formula & space group & system & experiment & functional & result \\
\hline
(101) NaGaTe2 surface & I4/mcm, tetragonal & 10.4 Å thick film & - & DFT-PBEsol & mean distance to the nearest neighbour 2.744 Å; distance between the film's outermost nuclei 8.996 Å; shortest distance between two atoms 2.468 Å \\
GeP & C2/m, No. 12 & - & band gap 0.9 eV & PBE+D3(BJ) & calculated band gap 0.3 eV \\